SevenNet-0 (machine-learned potential) run on Cs4OBrI in I4mm, No. 107 finished: volume = 45.8 Å³/atom
HSEsol run on Ni2InSn in P6_3/mmc, No. 194 finished: volume = 15.4 Å³/atom
HSE06 run on ZrTiTa2Si2 in I4mm, No. 107 finished: volume = 17.3 Å³/atom
HSE06 run on LaAg2Si2 in Fmmm, No. 69 finished: volume = 19.8 Å³/atom [measured: LaAg2Si2 (I4/mmm): volume = 19.63 Å³/atom (diffraction)]
r2SCAN run on SnCSi3 in Cm, No. 8 finished: volume = 18.0 Å³/atom
LDA run on Cu5Ge in R32, No. 155, +1.6% biaxial strain in the (0001) plane finished: volume = 11.8 Å³/atom
PBEsol run on alpha-copper indium diselenide, +1.6% biaxial strain in the (110) plane finished: volume = 24.5 Å³/atom [measured: unstrained CuInSe2 (I-42d): volume = 24.29 Å³/atom (diffraction)]
LDA run on Ag4Sn2S2Te3Se in P1, No. 1 finished: volume = 27.6 Å³/atom
PET-MAD-S 1.6 (machine-learned potential) run on Zr2Ta2C3Si in Imm2 finished: volume = 13.5 Å³/atom
HSE06 run on PtRhCuAl3 in Pmm2, No. 25 finished: volume = 16.2 Å³/atom
PBEsol run on GaAl2As3 in Immm finished: volume = 18.4 Å³/atom
r2SCAN run on SrAl2GaGe in Imm2, No. 44 finished: volume = 21.9 Å³/atom
LDA run on In2CF2 in P-3m1, No. 164 finished: volume = 12.6 Å³/atom
HSE12s run on Pd3Nb2O8 in P-1, No. 2 finished: volume = 13.6 Å³/atom
HSE06 run on NaBeAs in P-6m2, No. 187 finished: volume = 19.0 Å³/atom [measured: NaBeAs (P63/mmc): volume = 18.85 Å³/atom (diffraction)]
rMS-RPBEl run on AuCu2Zn in P4/mmm finished: volume = 13.5 Å³/atom
LDA run on ordered WSe1.5Te0.5 in P3m1, No. 156, -1.5% biaxial strain in the (0001) plane finished: volume = 20.2 Å³/atom
PET-OMAD-S (machine-learned potential) run on BaLaRh2Ge2 in P4mm, No. 99 finished: volume = 24.3 Å³/atom
PBEsol run on LaAgNiZn in R3m, No. 160 finished: volume = 19.6 Å³/atom
PBEsol run on Ti3Nb2Zn in Cmmm finished: volume = 16.2 Å³/atom
PBEsol run on marcasite iron disulfide in Pnnm, No. 58, at 8 GPa finished: volume = 12.5 Å³/atom [measured: FeS2 (Pnnm) at ambient pressure: volume = 13.61 Å³/atom (diffraction)]
MACE-MPA-0 (machine-learned potential) run on Zr3C2N in P-3m1, No. 164 finished: volume = 12.8 Å³/atom
r2SCAN run on TiCrNiAl in F-43m, -1.2% uniaxial strain along [001] finished: volume = 14.0 Å³/atom
PBEsol run on L12 MnNi3, +1% uniaxial strain along [110] finished: volume = 10.8 Å³/atom [measured: unstrained MnNi3 (Pm-3m): volume = 11.60 Å³/atom (diffraction)]